Cd5HgSe3Te3 in Cm, (010) surface, 20.0 Å film by PBEsol → computed minimum direct band gap 0.552 eV
Ga2Te5 in I4/m by r²SCAN → computed minimum direct band gap 1.348 eV; vs experiment: Ga2Te5 (I4/m): smallest direct gap 1.36 eV (film, optical absorption corrected for scattering)
orthorhombic Bi2Se3 in Pnma, sheet, 1 layer by HSE06@PBE → computed minimum direct band gap 1.738 eV; vs experiment: Bi2Se3 (tetradymite-type layered, R-3m): optical gap 0.52 eV (few layers, film, 6 layers, optical absorption)
As2O3 in Fdd2, atomically thin sheet, thickness of 3 layers by PBE+D3(BJ) → computed minimum direct band gap 3.642 eV; vs experiment: bulk As2O3 (monoclinic, P21/c): band gap 4.0 eV
alpha-cristobalite GeO2, (100) surface, 7.4 Å thick by PBEsol → computed minimum direct band gap 2.495 eV; vs experiment: bulk GeO2 (rutile, P42/mnm): band gap 4.68 eV (10 K, optical absorption)
Lu2Si3N4O3 in P-42_1m, (100) surface, 7.6 Å thick by r²SCAN → computed minimum direct band gap 1.673 eV
zinc-blende GaP, (110) surface, 5.8 Å thick by HSE06@PBE → computed minimum direct band gap 1.556 eV; vs experiment: bulk GaP (F-43m): smallest direct gap 2.78 eV (298 K, at zone centre)
Hg4CdSeTe4 in R3m, (11-20) surface, 9.1 Å film by r²SCAN0 → computed minimum direct band gap 2.173 eV